Task: estimate the r2SCAN meta-GGA result for Co2Ni2Ge in R-3m.
Answer: maximum magnetic moment on an individual atom 1.94 μB, magnetic polarization J 0.00 T, modulus of the electron spin polarization P(EF) 0.00 % and FM stabilisation energy against the most favourable competing order -25 meV per magnetic atom

Q: What does HSE06 hybrid DFT give for Ca2LaTaO6 in Pc?
A: The volume per atom is 13.6 Å³ per atom.

Experimentally, CdAs2O6 (P-31m) has a volume of 10.91 Å³/atom (293 K, diffraction).
Q: What does r²SCAN+rVV10 give for CdAs2O6 in P63/mcm?
A: The volume per atom is 11.0 Å³ per atom.

Task: estimate the r2SCAN meta-GGA result for SrCa2F6 in P-3m1.
Answer: ΔHf -4.24 eV/atom